First-principles data

Hf3ZrN4 in C2/c was studied in GGA-PBEsol, where its D(E) averaged from about 0.4 eV below to about 0.4 eV above E<sub>F</sub> equals 0.298 states/eV per atom.
Within PET-OMAD-S (machine-learned potential), hexagonal Hf<sub>3</sub>RhPd<sub>2</sub>Al<sub>3</sub>(10-10) in P-62m, #189 (d<sub>slab</sub> = 18.6 Å) is found to have a surface energy γ of 1.98 J m⁻².
N replacing O (site 6 of 6) in triclinic Pb<sub>2</sub>HfTiO<sub>6</sub> in P-1, #2 (1 of 24 replaced) was studied in GGA-PBEsol (remark: doubtful: it relaxed to a cell whose proportions differ from the given one's by over 8%), where its net spin magnetic moment per cell equals 1 Bohr magnetons and its maximum local spin moment equals 0.412 Bohr magnetons.
Within GGA-PBEsol, P replacing As (site 3 of 3) in orthorhombic Ba<sub>2</sub>Au<sub>3</sub>CuAs<sub>4</sub> in C222, #21 (1 of 12 replaced) is found to have a substitution energy E<sub>sub</sub> of -0.06 eV.
Within SevenNet-l3i5 (machine-learned potential), monoclinic MnW<sub>3</sub>B<sub>8</sub> in Pm, #6 is found to have an atomic volume of 9.0 Å3/atom.
Within HSE, KBH4 in P42/nmc is found to have an atomic volume of 12.3 Å3/atom. When KBH4 (P42/nmc) is measured, the volume is 12.01 Å³/atom (diffraction).
monoclinic PdAuSn<sub>6</sub>Sb<sub>2</sub>(100) in C2, #5 (d<sub>slab</sub> = 5.8 Å) was studied in HSE, where its D(E) averaged from about 0.2 eV below to about 0.2 eV above E<sub>F</sub> equals 0.385 states/eV per atom.
Within r²SCAN, P replacing S in tetragonal Cs<sub>2</sub>NbSBr<sub>5</sub> in I4mm, #107 (1 of 4 replaced) is found to have a net spin magnetic moment per cell of 1 Bohr magnetons and a maximum local spin moment of 0.395 Bohr magnetons.
Within r²SCAN, Bi substituting for Cu in CuBC4N4 in P-43m (1 in 4) is found to have a doped-site bond distance d<sub>avg</sub>, averaged over the 4 nearest neighbours of 2.447 Å and a per-atom volume change ΔV/V<sub>0</sub> of 3.124 %.
Within SevenNet-l3i5 (machine-learned potential), trigonal InSnSb in P3m1, #156 is found to have an enthalpy of formation of -0.01 eV/atom.
Mo replacing Sc in B1 ScN (1 of 16 replaced) was studied in HSE, where its calculated maximum bandgap in the neighbourhood of the Fermi energy equals 0.391 eV and its calculated energy separation between the highest filled and lowest empty states equals 0.000 eV. As measured, undoped ScN (Fm-3m) has a band gap of 0.9 eV.
Within HSE, a neutral La interstitial in tetragonal La<sub>2</sub>ScRh<sub>4</sub>P<sub>3</sub> in P-4m2, #115 (30-atom supercell, referenced to the pure elements) (remark: doubtful: it includes the strain energy of another functional's geometry) is found to have a defect formation enthalpy ΔH<sub>f</sub> of 4.64 eV.
Within GGA-PBEsol, S substituting for As (next to 2 B) in In2GaBAs4 in Pmm2 (1 in 16) (remark: doubtful: the moment doesn't fit the electron count, so bands are partly filled on this k-mesh) is found to have a net spin magnetic moment per cell of 0.630 Bohr magnetons and a maximum local spin moment of 0.159 Bohr magnetons.
monoclinic AuSnSbTe<sub>3</sub>(010) in P2<sub>1</sub>/m, #11 (d<sub>slab</sub> = 4.3 Å) was studied in GGA-PBEsol, where its surface energy γ equals 0.25 J m⁻².
orthorhombic CoPt<sub>2</sub>Ni in Pmm2, #25 was studied in HSE (remark: doubtful: the cells may be in different spin or electronic states, so their differences needn't come from the stated change), where its magnetization M equals 0.96 Bohr magnetons per atom.
Within LDA, a (001) film of RuIr<sub>3</sub>Co (approximately 10 Å thick, indexed in the ordered unit cell, with Rh on the outermost Ir sites) is found to have a magnetization M of 0.22 Bohr magnetons per atom.
trigonal Au<sub>2</sub>Cu<sub>4</sub>Sn<sub>5</sub>Bi in P3m1, #156 was studied in HSE, where its D(E) averaged from about 0.4 eV below to about 0.4 eV above E<sub>F</sub> equals 0.314 states/eV per atom.
P replacing S (site 4 of 5) in triclinic Ga<sub>8</sub>Te<sub>3</sub>S<sub>5</sub> in P1, #1 (1 of 10 replaced) was studied in rVV10, where its calculated energy separation between the highest filled and lowest empty states equals 0.000 eV and its calculated maximum bandgap in the neighbourhood of the Fermi energy equals 0.274 eV.
monoclinic Sr<sub>2</sub>Ta<sub>2</sub>O<sub>7</sub> in C2/m, #12 was studied in HSE, where its atomic volume equals 17.8 Å3/atom. In the lab, Sr2Ta2O7 (Cmc21) shows a volume of 13.84 Å³/atom (diffraction).
Within r²SCAN, Nb replacing Ti in monoclinic Hf<sub>3</sub>Ti<sub>2</sub>C<sub>5</sub> in C2/m, #12 (1 of 6 replaced) is found to have an a of 5.558 Å, a unit-cell parameter b of 16.03 Å, a lattice constant c of 3.209 Å, a doped-site bond distance d<sub>avg</sub>, averaged over the 6 nearest neighbours of 2.262 Å and a per-atom volume change ΔV/V<sub>0</sub> of 0.467 %.
Sr5Ge2Sb in Fmmm was studied in r²SCAN, where its D(E) averaged from about 0.4 eV below to about 0.4 eV above E<sub>F</sub> equals 0.285 states/eV per atom.
Si substituting for O (site 1 of 3) in Sr2SnO4 in P42/ncm (1 in 16) was studied in GGA-PBEsol (remark: doubtful: the moment doesn't fit the electron count, so bands are partly filled on this k-mesh), where its net spin magnetic moment per cell equals 1.126 Bohr magnetons and its maximum local spin moment equals 0.101 Bohr magnetons.
TiSn4S9Se in Cm was studied in rVV10 (remark: doubtful: the gap is so narrow that the bands may be crossed or inverted), where its calculated direct gap E<sub>g</sub>,dir equals 0.373 eV.
rhombohedral Zr<sub>2</sub>TaMoC<sub>4</sub>(11-20) in R3m, #160 (d<sub>slab</sub> = 6.4 Å) was studied in SevenNet-l3i5 (machine-learned potential), where its surface energy γ equals 2.42 J m⁻².